First-principles data

[r2SCAN+rVV10] cubic Cs₂CrF₆ (110) [Fm3̄m], film thickness 6.3 Å: calculated energy gap = 0.82 eV
[PET-OMat-S (machine-learned potential)] tetragonal Fe₂Ni₉Zn [P4/mmm], neutral vacant Ni site (site 1 of 4), 48-atom supercell, referenced to the pure elements: formation energy = 1.29 eV
[r²SCAN] Cu2InGaS4 [I-42m]: a = 5.427 angstrom, unit cell dimension c = 10.77 angstrom
[OFR2] LaYRhCu [F-43m], (110) surface, 12.3 Å film: E_vac − EF = 2.83 eV
[r2SCAN+SOC] A15 Mo₃Pt [Pm3̄n], Bi atom occupying a Pt lattice site, 1-in-8 replacement: N(E) within ~0.4 eV of EF = 0.903 states/eV per atom
[HSE06] trigonal LiBaInCl₆ (112̄0) [P312], film thickness 13.1 Å: mean nearest-neighbour (NN) spacing = 2.511 angstrom, film thickness measured between the outermost atomic centers = 11.98 angstrom, shortest interatomic distance d_min = 2.266 angstrom
[RS-DDH] rhombohedral NaLiSn₂Br₆ [R3], Al atom occupying a Sn lattice site (site 1 of 2), 1-in-6 replacement: calculated max. energy gap near EF = 2.665 eV, calculated E_LUMO − E_HOMO = 2.665 eV, total spin magnetic moment of the cell = 1 Bohr magnetons, highest spin moment of any atom = 0.293 Bohr magnetons
[PET-OMAD-S (machine-learned potential)] trigonal Rh₂In₂Sn [P3̄m1]: modulus of rigidity (Hill average) = 48.80 GPa, VRH Young's modulus = 129.5 GPa, elastic stiffness constant C11 = 187.2 GPa, elastic stiffness constant C12 = 98.94 GPa, elastic stiffness constant C13 = 84.52 GPa, elastic stiffness constant C33 = 207.8 GPa
[GGA-PBEsol] HfAsP [P4/nmm], (100) surface, 10.7 Å film (remark: doubtful): N(E) within ~0.2 eV of EF = 0.414 states/eV per atom
[HSE06] WSnS₂Se₂, Te atom occupying a Se lattice site (2-fold site) in a sheet, x_Te = 25% (remark: doubtful): E_vac − EF = 5.89 eV
[HSEsol] triclinic TiSn₂PtSe₈ [P1]: N(E) within ~0.4 eV of EF = 0.191 states/eV per atom
[HISS] tetragonal TaNbPd₁₂Zn₂ [I4/mmm]: calculated energy gap = 0.00 eV
[PET-MAD-S 1.6 (machine-learned potential)] orthorhombic La₂HfZrPt₂ [Ibam]: bulk modulus = 82 GPa
[SevenNet-0 (machine-learned potential)] ZrGa2-type TiAl₂, In atom occupying a Ti lattice site, 1-in-12 replacement: substitution energy = 1.79 eV
[PET-MAD-S 1.6 (machine-learned potential)] tetragonal RuB [I4₁md]: V/N = 10.1 Å3/atom
[r²SCAN] Cs2RbFeF6 [Fm-3m], (110) surface, 9.7 Å film: electron affinity = 3.51 eV
[GGA-PBEsol] L10 MnNi [P4/mmm]: V/N = 11.8 Å3/atom; vs experiment: volume = 11.89 Å³/atom (diffraction)
[TM] orthorhombic CdHg₄SeTe₄ (010) [Imm2], film thickness 6.8 Å (remark: doubtful: it includes the strain energy of another functional's geometry): specific surface energy = 0.21 J m⁻²
[MACE-MPA-0 (machine-learned potential)] tetragonal Co₃Al₂Si [P4/mmm], Ga atom occupying an Al lattice site, 1-in-8 replacement: substitution energy = 0.67 eV
[GGA-PBEsol] tetragonal LaBiO₂Te (100) [I4mm], film thickness 8.1 Å: electron affinity = 2.60 eV
[HSE06] orthorhombic Sr₄Ga₁₂Al₁₅Si [Imm2]: N(E) within ~0.4 eV of EF = 0.226 states/eV per atom
[r²SCAN] monoclinic Sc₆Sb₅Se (010) [C2/m], film thickness 12.2 Å: mean nearest-neighbour (NN) spacing = 2.839 angstrom, film thickness measured between the outermost atomic centers = 10.70 angstrom, shortest interatomic distance d_min = 2.677 angstrom
[GGA-PBEsol] rhombohedral Pt₄B (0001) [R3̄m], film thickness 10.5 Å: specific surface energy = 1.48 J m⁻²
[WC] orthorhombic SrCaHgAs₂ (110) [Cmc2₁], film thickness 12.7 Å: IP = 3.16 eV
[rMS-RPBEl] orthorhombic Pd₅Al₃ [Pbam], Pt atom occupying a Pd lattice site (next to 5 Al and 7 Pd), 1-in-20 replacement (remark: doubtful: it includes the strain energy of another functional's geometry): substitution energy = -0.14 eV
[r2SCAN+D4+SOC] Cd3ZnS2Te2 [Pm], P substituting for S (next to 4 Cd), 1 in 8 (remark: doubtful: it includes the strain energy of another functional's geometry): substitution energy = 2.25 eV
[r²SCAN] rock-salt BaPo: bulk modulus = 28 GPa
[r²SCAN] CaRhZn2 [Cmcm]: a = 4.159 angstrom, b lattice parameter = 10.24 angstrom, unit cell dimension c = 7.040 angstrom, crystal density = 6.064 g cm⁻³, mean nearest-neighbour (NN) spacing = 2.630 angstrom, mean bond length at the Rh site for 9-fold coordination = 2.698 angstrom
[r²SCAN] α-MoB2 [P6/mmm], Ga substituting for Mo, 1 in 8: substitution energy = 2.77 eV
[PET-OMat-S (machine-learned potential)] tetragonal LaScIn [P4/nmm], Zn atom occupying an In lattice site, 1-in-8 replacement: substitution energy = 0.61 eV
[r2SCAN+rVV10] Ni2SnSb [P-6m2]: formation energy = -0.28 eV per atom
[PET-MAD-S 1.6 (machine-learned potential)] hexagonal Ba₂PtCuSb₂ [P6̄m2], neutral vacant Cu site, 24-atom supercell, referenced to the pure elements: formation energy = 0.58 eV